DFT results

Experimentally, SnSSe (alloy, P-3m1) has a band gap of 1.59 eV (nanostructure, diffuse reflectance).
Task: estimate the HSE06@PBE result for an atomically thin sheet of SnSSe in Pm (N = 2 layers).
Answer: calculated bandgap 1.5 eV

Task: estimate the SCAN result for a neutral Al vacancy in RuAl2 in Fddd (24-atom cell, Ru-rich) (remark: doubtful: it includes the strain energy of another functional's geometry).
Answer: energy of formation 2.3 eV

Task: estimate the optB88-vdW result for Sb on the Sn site (SbSn) in nordenskiöldine (CaB2SnO6) (1 out of 4).
Answer: total spin magnetic moment of the cell 1 μB and largest single-site spin moment (m_max) 0.249 μB

Q: What does DFT (PBEsol) give for a (110) slab of hafnium(IV) silicate in I41/amd (t_film = 9.3 Å)?
A: The mean nearest-neighbor separation is 1.717 Å, the extent of the slab's atomic coordinates along the surface normal is 8.860 Å and the closest atom–atom distance is 1.623 Å.

Q: What does optB88-vdW give for a (11-20) slab of ordered Ge0.75Si0.25 in P3m1 (H-terminated 6.0 Å slab)?
A: The ionisation energy is 5.3 eV.

Task: estimate the DFT (PBEsol) result for ordered CaHf0.75Zr0.25S3 in Pm.
Answer: density 4.676 g/cm3, mean nearest-neighbor separation 2.559 Å, length of lattice vector a 8.208 Å, b 3.679 Å, c 13.78 Å and β (conventional cell) 90.08 deg

Q: What does DFT-LDA give for Pb on the Ti site (PbTi) in a sheet of titanous chloride (Pb doping level: 25%)?
A: The work function Φ is 5.6 eV.

Task: estimate the PW91 result for Sr3GaN3 in P63/m.
Answer: formation enthalpy -0.9 eV/atom

Q: What does DFT (PBEsol) give for a (110) slab of CaF2-type Ga2Pt (t_film = 8.4 Å)?
A: The γ_surf is 1.2 J m⁻².

Experimentally, SnO2 (P42/mnm) has an electron affinity of 4.8 eV.
Q: What does r2SCAN meta-GGA give for a (001) slab of cassiterite (tin(IV) oxide) (t_film = 6.4 Å)?
A: The electron affinity (EA) is 5.9 eV.

When bulk ZnSe (wurtzite, P63mc) is measured, the band gap is 2.8 eV (0 K, direct).
Task: estimate the HSE06+D3(BJ) result for a (10-10) slab of hexagonal zinc monoselenide (t_film = 10.5 Å).
Answer: calculated bandgap 2.7 eV

Task: estimate the PET-OMat-S (machine-learned potential) result for a (100) slab of WTaSi4 in Cmmm (t_film = 4.6 Å).
Answer: γ_surf 1.9 J m⁻²

Q: What does rVV10 give for AlB6N7 in R3?
A: The length of lattice vector a is 6.802 Å and the c is 9.959 Å.

Q: What does AM05 give for an atomically thin sheet of 2H-tantalum disulphide (1 ML) (remark: doubtful: it includes the strain energy of another functional's geometry)?
A: The formation enthalpy is -1.0 eV/atom.

Q: What does DFT (PBEsol) give for Hg on the Ag site (HgAg) (9-fold site) in In6Ag4Rb in P-6m2 (Hg doping level: 8.33%)?
A: The DOS within ~0.4 eV of EF is 0.345 states/eV per atom.

Experimentally, bulk CuInS2 (chalcopyrite, I-42d) has a band gap of 1.5 eV (298 K).
Task: estimate the r2SCAN meta-GGA result for a (110) slab of chalcopyrite copper indium disulfide in I-42d (t_film = 9.7 Å).
Answer: calculated bandgap 0.9 eV

Q: What does DFT (PBE) give for SnSi2Ge3 in F222?
A: The length of lattice vector a is 5.779 Å, the b is 5.782 Å, the c is 17.48 Å, the density is 4.466 g/cm3, the mean nearest-neighbor separation is 2.481 Å and the average bond length from Sn to its 4 closest atoms is 2.626 Å.

Experimentally, bulk CdCl2 (R-3m) has a band gap of 6.4 eV (single crystal, near-normal-incidence reflectance).
Task: estimate the r²SCAN+D3(BJ) result for an atomically thin sheet of cadmium dichloride in R-3m (1 ML).
Answer: calculated bandgap 4.7 eV

Experiment gives MoTe2 (P21/m) a formation enthalpy of -84 kJ/mol (powder, 298.15 K, quoted from O'Hare and Hope).
Q: What does DFT-LDA give for 3R-molybdenum(IV) telluride in R3m?
A: The formation enthalpy is -0.2 eV/atom.

Experimentally, SiO2 (amorphous) has an electron affinity of 0.9 eV (300 K, approximate).
Task: estimate the DFT (PBEsol) result for a (0001) slab of α-quartz silicon(IV) oxide in P3221 (t_film = 10.9 Å).
Answer: electron affinity (EA) 4.6 eV

Task: estimate the PBE+D3(BJ) result for a sheet of Cd2In2O5 in P-3m1 (1 layer).
Answer: ionisation energy 7.7 eV

Task: estimate the DFT (PBE) result for CsScMo2O8 in P-3m1.
Answer: length of lattice vector a 5.881 Å, c 8.398 Å, density 3.286 g/cm3, mean nearest-neighbor separation 1.932 Å and average bond length from Mo to its 4 closest atoms 1.776 Å

Q: What does PBE0@PBE give for PtNa2H6 in Fm-3m?
A: The calculated bandgap is 5.2 eV.

Q: What does DFT (PBEsol) give for a neutral Zn monovacancy (VZn) (site 5 of 5) in ordered ZnS0.8Se0.2 in Cm (30-atom supercell)?
A: The avg. 1NN radial relaxation around the defect (+ outward, − inward) is -0.053 Å and the maximum host-atom displacement Δr_max is 0.118 Å.

Q: What does DFT (PBE) give for a (11-20) slab of ordered GaP0.5As0.25Sb0.25 in R3m (t_film = 6.1 Å)?
A: The calculated smallest valence-to-conduction band gap at the same k-point is 0.415 eV.

Task: estimate the WC result for Zn on the Al site (ZnAl) (site 2 of 2) in Al2InScO6 in R3 (1 out of 8).
Answer: total spin magnetic moment of the cell 1 μB and largest single-site spin moment (m_max) 0.101 μB

Q: What does MACE-MPA-0 (machine-learned potential) give for ordered Na2FeZn0.5Cd0.5As2 in I-42m (remark: not the ground state)?
A: The bulk modulus B is 32 GPa.

Q: What does PET-OMat-S (machine-learned potential) give for neutral interstitial Cu (Cu(i)) in copper diphosphide in P21/c (supercell of 24 atoms, under phosphorus-rich conditions)?
A: The energy of formation is 1.7 eV.

Task: estimate the r2SCAN meta-GGA result for a (010) slab of CdNiPt2 in C2/m (t_film = 6.9 Å).
Answer: DOS within ~0.2 eV of EF 1.185 states/eV per atom

Task: estimate the MACE-MPA-0 (machine-learned potential) result for S substituting for N (next to 2 Al and 4 Sc) in AlSc4N5 in I4/m (1 in 15).
Answer: substitution energy E_sub 1.0 eV

Task: estimate the HSE06@PBE result for an atomically thin sheet of aluminium trichloride in C2/m (1 ML).
Answer: electron affinity (EA) 1.8 eV

Q: What does DFT (PBEsol) give for HfSSe in C2/m (remark: doubtful: it includes the strain energy of another functional's geometry)?
A: The formation enthalpy is -1.5 eV/atom.